{"formula": "tetragonal Sr6CN2S", "sg": "P4/mmm, no. 123", "xc": "PET-OMAD-S (machine-learned potential)", "lowest optical phonon at the zone centre (negative if imaginary) [cm⁻¹]": -165.0}
{"formula": "beta-scandium", "experiment": "Sc (P63/mmc): volume 24.97 Å³/atom (diffraction)", "xc": "PBE", "volume [Å³/atom]": 25}
{"formula": "Sr2PbTiO6", "sg": "I4/m", "xc": "LDA", "remark": "doubtful: it includes the strain energy of another functional's geometry", "formation energy [eV/atom]": -2.8}
{"formula": "monoclinic TaNbO5", "sg": "P2/m, no. 10", "xc": "MACE-MPA-0 (machine-learned potential)", "remark": "doubtful: it relaxed to a cell whose proportions differ from the given one's by over 8%", "volume [Å³/atom]": 18}
{"formula": "monoclinic LaAu3InAl", "sg": "P2/m, no. 10", "xc": "PBE", "density [g/cm³]": 11.16, "mean distance to the nearest neighbour [Å]": 2.842, "lattice constant a [Å]": 5.549, "lattice constant b [Å]": 4.602, "lattice constant c [Å]": 5.715, "β of the conventional cell [°]": 117.3}
{"formula": "α-LiH2N", "sg": "I-4", "xc": "PBEsol+SOC", "electron effective mass [m_e]": 0.55}
{"formula": "monoclinic ordered In0.5Ga0.5AlSe3", "sg": "Pm, no. 6", "case": "+4.5% shear strain between [001] and [010]", "xc": "PW91", "calculated band gap [eV]": 0.9}
{"formula": "Nb4AsP3", "sg": "Cm", "xc": "rSCAN", "remark": "doubtful: it includes the strain energy of another functional's geometry", "energy relative to the Pmm2 order [meV/atom]": 4.466}
{"formula": "tetragonal GeYSbSe4", "sg": "I-4m2, no. 119", "xc": "LDA", "formation energy [eV/atom]": -0.7}
{"formula": "2H-aluminum nitride", "experiment": "static permittivity 8.8 (298 K)", "xc": "PBE", "static dielectric constant": 9}
{"formula": "tetragonal NiCu2", "sg": "I4/mmm, no. 139", "xc": "PBEsol", "lattice constant a [Å]": 2.495, "lattice constant c [Å]": 10.56, "density [g/cm³]": 9.383, "mean distance to the nearest neighbour [Å]": 2.476}
{"formula": "hexagonal MnNi", "sg": "P-6m2, no. 187", "xc": "SCAN", "remark": "not the ground state; doubtful", "density of states within about 0.2 eV of the Fermi level [states/eV per atom]": 1.321, "mean Fermi velocity [10⁵ m/s]": 2.894}
{"formula": "tetragonal Fe2CoPt5", "sg": "P4/mmm, no. 123", "xc": "PBEsol", "volume [Å³/atom]": 14}
{"formula": "alpha-mercurous molybdate", "sg": "C2/c, no. 15", "xc": "LDA", "hole mass (harmonic mean over directions) [m_e]": 0.522}
{"formula": "CdI2-type hafnium diselenide", "case": "-0.5% uniaxial strain along [11-20]", "xc": "PET-OMat-S+D3(BJ) (machine-learned potential)", "lowest optical phonon at the zone centre (negative if imaginary) [cm⁻¹]": 87.25}
{"formula": "tetragonal ZrVN2", "sg": "P4/mmm, no. 123", "case": "on the lattice of ZrNbN2", "xc": "PBEsol", "remark": "doubtful", "spin polarisation near the Fermi level [%]": 50.34, "largest spin moment on one atom [μB]": 1.311}
{"formula": "HfSn3S8", "sg": "R-3m", "case": "+0.5% biaxial strain in the (0001) plane", "xc": "PBEsol", "strain normal to the (0001) plane [%]": -0.228}
{"formula": "ScInSi2O7", "sg": "C2", "xc": "PBE", "remark": "doubtful: it includes the strain energy of another functional's geometry", "formation energy [eV/atom]": -2.7}
{"formula": "PbO", "case": "sheet, +1.2% uniaxial strain in its plane, at right angles to a shortest lattice vector", "xc": "r2SCAN", "lattice constant a [Å]": 4.707, "lattice constant b [Å]": 5.722, "mean distance to the nearest neighbour [Å]": 2.224, "height between the outermost atoms [Å]": 2.712, "shortest distance from Pb to its first shell of neighbours [Å]": 2.224, "longest distance from Pb to its first shell of neighbours [Å]": 2.469}
{"formula": "trigonal InGaAlP3", "sg": "P3m1, no. 156", "xc": "PBE", "volume [Å³/atom]": 23}
{"formula": "hexagonal Sc2Ni2N3Cl3", "sg": "P-6m2, no. 187", "xc": "LDA", "remark": "doubtful", "density of states within about 0.2 eV of the Fermi level [states/eV per atom]": 0.365, "spin polarisation near the Fermi level [%]": 8.24}
{"formula": "monoclinic AlB5N3P3", "sg": "Cm, no. 8", "case": "-0.8% biaxial strain in the (001) plane", "xc": "PBE+D3(BJ)", "electron effective mass [m_e]": 0.50}
{"formula": "rhombohedral GaAlO3", "sg": "R3c, no. 161", "xc": "mBJ", "electron effective mass [m_e]": 0.39}
{"formula": "tetragonal TaAl", "sg": "P4/mmm, no. 123", "xc": "r2SCAN", "lowest optical phonon at the zone centre (negative if imaginary) [cm⁻¹]": 225.6}
{"formula": "trigonal ordered Na0.75Li0.25S", "sg": "P-3m1, no. 164", "case": "-2.4% biaxial strain in the (0001) plane", "xc": "LDA", "lattice constant a [Å]": 4.191, "lattice constant c [Å]": 9.689, "density [g/cm³]": 2.301, "mean distance to the nearest neighbour [Å]": 2.441, "shortest distance from Na to its first shell of neighbours [Å]": 2.648, "longest distance from Na to its first shell of neighbours [Å]": 2.817}
{"formula": "tetragonal ordered Si0.5Ge0.25Sn0.25", "sg": "P-4m2, no. 115", "case": "-3% uniaxial strain along [001]", "xc": "HSE06@PBE", "calculated smallest direct gap [eV]": 0.551}
{"formula": "SnSiC2", "sg": "P63mc", "case": "+1.5% uniaxial strain along [11-20], other dimensions held", "xc": "LDA", "electron effective mass [m_e]": 0.36}
{"formula": "Mg3VN3", "sg": "Cmcm", "xc": "PBEsol", "calculated smallest direct gap [eV]": 0.515}
{"formula": "rhombohedral LiAgF2", "sg": "R-3m, no. 166", "case": "-3% uniaxial strain along [1-100]", "xc": "PBE", "hole mass (harmonic mean over directions) [m_e]": 1.134, "energy relative to the unstrained cell [meV/atom]": 2.303, "uniaxial stress, positive in tension [GPa]": -1.981}
{"formula": "SnSi2", "sg": "P6/mmm", "xc": "SevenNet-0 (machine-learned potential)", "remark": "doubtful: it relaxed to a cell whose proportions differ from the given one's by over 8%", "formation energy [eV/atom]": 0.3}
{"formula": "rhombohedral GeGa2S4", "sg": "R-3m, no. 166", "case": "at 8 GPa", "xc": "rev-vdW-DF2", "density of states within about 0.2 eV of the Fermi level [states/eV per atom]": 0.163}
{"formula": "Pt6ZnSn", "sg": "P4/mmm", "case": "+1.2% uniaxial strain along [001]", "xc": "PBE", "density of states within about 0.2 eV of the Fermi level [states/eV per atom]": 0.728, "energy relative to the unstrained cell [meV/atom]": 1.107, "uniaxial stress, positive in tension [GPa]": 1.871}